Task: estimate the r2SCAN meta-GGA result for trigonal MgHgSe2 [P3m1].
Answer: calculated band gap 0.2 eV

Task: estimate the PBE0@PBE result for AlGa3N4 [Cm] (+1.5% shear strain between [001] and [010]).
Answer: calculated band gap 4.5 eV
When Al0.25Ga0.75N (alloy, amorphous) is measured, the optical gap is 4.1 eV (film, from transmission cutoff near 300 nm, UV-visible transmission).

Task: estimate the HSE03 result for a freestanding sheet of lead chloride.
Answer: calculated band gap 3.8 eV

Task: estimate the HSE06 hybrid DFT result for rhombohedral Al2DyLaO6 [R32].
Answer: calculated band gap 5.1 eV

Task: estimate the DFT (PBEsol) result for YTaO4 [P21] (+2.25% shear strain between [001] and [010]).
Answer: calculated band gap 3.1 eV
In the lab, unstrained YTaO4 (phase not stated) shows an optical gap of 5.2 eV (luminescence excitation spectrum).

Task: estimate the GFN1-xTB (tight binding) result for GeSi5 [Pmma] (at 4.5 GPa).
Answer: calculated band gap 0.3 eV

Q: What does DFT (PBE) give for trigonal Cd6S3Se2Te [P31m] (uniaxial strain ε = +1.5% along [1-100])?
A: The calculated band gap is 0.5 eV.

Task: estimate the DFT (PBE) result for tetragonal Ti2SnPb3O9 [P4/mmm].
Answer: calculated band gap 1.6 eV

Q: What does DFT-LDA give for SnGe5N8 [Pm] (+5.4% shear strain between [001] and [010])?
A: The calculated band gap is 1.6 eV.

Q: What does DFT (PBEsol) give for Heusler AlPt2Mn (lattice fixed to that of MnAu2Al)?
A: The calculated band gap is 0.0 eV.

Task: estimate the HSEsol result for SiSe2 [Pa-3].
Answer: calculated band gap 0.0 eV
Experiment gives SiSe2 (phase not stated) a band gap of 2.4 eV.

Task: estimate the revPBE+D3 result for monoclinic Al3Ga2NP4 [Cm] ((100) in-plane biaxial strain of -1.5%).
Answer: calculated band gap 1.1 eV

Q: What does WC give for orthorhombic CrWSi4 [Cmmm] ((001) in-plane biaxial strain of +0.8%)?
A: The calculated band gap is 0.0 eV.

Task: estimate the DFT-LDA result for orthorhombic HZO [Pmmn].
Answer: calculated band gap 4.2 eV

Task: estimate the HSE06@PBE result for cotunnite-type strontium hydride.
Answer: calculated band gap 4.2 eV

Task: estimate the DFT (PBEsol) result for orthorhombic AlIn2As2Sb [Imm2] (uniaxial strain ε = -1% along [001]) (remark: doubtful: the gap is so narrow that the bands may be crossed or inverted).
Answer: calculated band gap 0.0 eV

Q: What does GW (G₀W₀@PBE) give for cubic GeC7 [P-43m]?
A: The calculated band gap is 3.5 eV.

Q: What does mBJ give for orthorhombic tantalum pentoxide [Cmmm] ((001) in-plane biaxial strain of +0.5%)?
A: The calculated band gap is 3.6 eV.
In the lab, unstrained Ta2O5 (phase not stated) shows a band gap of 4.2 eV (300 K).

Task: estimate the optB86b-vdW result for hexagonal SbVS4 [P63/mmc].
Answer: calculated band gap 0.0 eV

Q: What does DFT (PBEsol) give for orthorhombic GeSnO3 [Amm2]?
A: The calculated band gap is 1.3 eV.

Q: What does PBE0@PBE give for trigonal HfSSe [P-3m1]?
A: The calculated band gap is 2.1 eV.

Q: What does DFT-LDA give for orthorhombic calcium iodide [Pnnm]?
A: The calculated band gap is 3.1 eV.
In experiments on CaI2 (P-3m1), the band gap is 6.0 eV.

Q: What does HSE06@PBE give for monoclinic Sn2Ge2SSe2Te [Pm] (at 3 GPa) (remark: doubtful: the step to a band edge, which was taken from another method's bands, may not hold here)?
A: The calculated band gap is 0.5 eV.

Q: What does revPBE give for CoAl2 [P-3m1]?
A: The calculated band gap is 0.0 eV.

Q: What does DFT (PBE) give for monoclinic Sn2Ni3Sb2 [C2/m] ((001) in-plane biaxial strain of +2%)?
A: The calculated band gap is 0.0 eV.

Q: What does r²SCAN+rVV10 give for rhombohedral HfCaSc2O6 [R-3] (at 3 GPa)?
A: The calculated band gap is 4.9 eV.

Task: estimate the DFT (PBEsol) result for orthorhombic NbTiO4 [Imm2].
Answer: calculated band gap 0.0 eV

Task: estimate the PBE+D3(BJ) result for monoclinic ReMoS2Se2 [Cm] ((100) in-plane biaxial strain of +1.6%).
Answer: calculated band gap 0.0 eV

Task: estimate the GW (G₀W₀@PBE) result for orthorhombic SnHfO4 [Cmmm] ((100) in-plane biaxial strain of +0.8%).
Answer: calculated band gap 3.6 eV

Q: What does GW (G₀W₀@PBE) give for trigonal GaAlN2 [P3m1]?
A: The calculated band gap is 4.3 eV.

Q: What does DFT (PBE) give for beta-tin [I41/amd] (at 1 GPa)?
A: The calculated band gap is 0.0 eV.
Measurements on Sn (I41/amd) at ambient pressure find a band gap of 0 eV (a metal, no gap).

Task: estimate the HSE06@PBE result for rhombohedral Ga2CS [R3m] (uniaxial strain ε = +2% along [0001]).
Answer: calculated band gap 1.8 eV